Computed values

| crystal | space group | expt. | method | average volume per atom [Å3/atom] |
|---|---|---|---|---|
| Cs3BiTe3 | P213, no. 198 | - | r2SCAN+rVV10 | 49.1 |
| Ti2NbGaH | P4/mmm, no. 123 | - | DFT (r2SCAN) | 13.5 |
| Lu3TaNb2O12 | C2/c, no. 15 | - | DFT (r2SCAN) | 11.8 |
| Na2YS2 | P-3m1, no. 164 | - | DFT (r2SCAN) | 26.7 |
| TmZrPtAgSn2 | R3m, no. 160 | - | r2SCAN+rVV10 | 22.5 |
| V3N | Cmc21, no. 36 | - | DFT (r2SCAN) | 11.3 |
| RaBaCe2As4 | Imma, no. 74 | - | r2SCAN+rVV10 | 31.4 |
| K2Se3 | Aea2 | K2Se3 (Cmc21): volume 30.89 Å³/atom (diffraction) | r2SCAN+rVV10 | 29.9 |